Mo2S3Se [Pmn2_1] was studied in PBE+D3(BJ), where its ρ equals 5.687 g/cm3, its mean nearest-neighbor separation equals 2.419 angstrom, its unit-cell parameter a equals 3.179 angstrom, its b-axis length equals 5.501 angstrom and its c equals 12.26 angstrom. PtCoNi6 [R-3m] was studied in DFT-PBEsol, where its ρ equals 11.28 g/cm3, its mean nearest-neighbor separation equals 2.374 angstrom, its unit-cell parameter a equals 3.980 angstrom, its c equals 19.50 angstrom and its mean bond length between the Pt site and its 8 nearest neighbours equals 2.487 angstrom. LiLu4AlSe8 [F-43m] ((110) biaxial strain, ε = +2.4%) was studied in DFT-PBEsol, where its ρ equals 6.259 g/cm3, its mean nearest-neighbor separation equals 2.567 angstrom, its distance from lutetium to the closest atom in its first coordination shell equals 2.710 angstrom, its first-shell Lu bond distance (max.) equals 2.904 angstrom and its perpendicular strain ε_⊥ along the (110) normal equals -1.990 %. Within DFT-PBE, In3Al3B2N8 [P3m1] is found to have a ρ of 5.082 g/cm3, a mean nearest-neighbor separation of 1.820 angstrom, a unit-cell parameter a of 3.168 angstrom, a c of 21.01 angstrom and a mean bond length between the Al site and its 4 nearest neighbours of 1.920 angstrom. CdZnSn2O6 [R3] (R3 order with 23% unlike pairs) was studied in DFT-PBE, where its ρ equals 6.534 g/cm3, its mean nearest-neighbor separation equals 2.047 angstrom, its unit-cell parameter a equals 5.498 angstrom and its c equals 29.77 angstrom. hcp Ag [P63/mmc] was studied in DFT-PBE, where its ρ equals 10.03 g/cm3, its mean nearest-neighbor separation equals 2.931 angstrom, its unit-cell parameter a equals 2.931 angstrom, its c equals 4.801 angstrom and its minimum Ag–neighbor distance d_min equals 2.931 angstrom. In experiments on Ag (P63/mmc), a = 2.93, c = 4.79 Å (diffraction). In experiments on Ag (cubic, Fm-3m), the density is 10.49 g/cm³. NbFe6Pb6 [P6/mmm] was studied in DFT-PBEsol, where its ρ equals 12.00 g/cm3, its mean nearest-neighbor separation equals 2.749 angstrom, its unit-cell parameter a equals 5.397 angstrom, its c equals 9.164 angstrom and its mean radius of the first coordination shell around the lead site equals 2.809 angstrom. Li6BiSbO8 [P2] was studied in DFT-PBEsol, where its ρ equals 5.269 g/cm3, its mean nearest-neighbor separation equals 2.034 angstrom, its unit-cell parameter a equals 5.156 angstrom, its b-axis length equals 6.189 angstrom, its c equals 5.205 angstrom and its lattice angle β of the conventional cell equals 108.3 degrees. Within DFT-PBEsol, SnSi2 [P6/mmm] (at p = 3 GPa) is found to have a ρ of 5.231 g/cm3, a mean nearest-neighbor separation of 2.621 angstrom and a minimum Sn–neighbor distance d_min of 3.031 angstrom. Within DFT-PBEsol, Ta3SnO6 [P6_3/mcm] is found to have a ρ of 9.012 g/cm3, a mean nearest-neighbor separation of 2.139 angstrom, a unit-cell parameter a of 5.061 angstrom, a c of 12.58 angstrom and a mean bond length between the O site and its 3 nearest neighbours of 2.102 angstrom. Within DFT-PBE, Hg6PAs [P-6m2] is found to have a ρ of 10.75 g/cm3, a mean nearest-neighbor separation of 2.944 angstrom, a unit-cell parameter a of 4.843 angstrom, a c of 9.956 angstrom and a mean radius of the first coordination shell around the mercury site of 3.226 angstrom. Within DFT-PBEsol, LuBi2 [Cmce] is found to have a ρ of 11.59 g/cm3, a mean nearest-neighbor separation of 3.137 angstrom, a unit-cell parameter a of 6.331 angstrom, a b-axis length of 6.247 angstrom, a c of 17.18 angstrom and a mean bond length between the Lu site and its 9 nearest neighbours of 3.265 angstrom.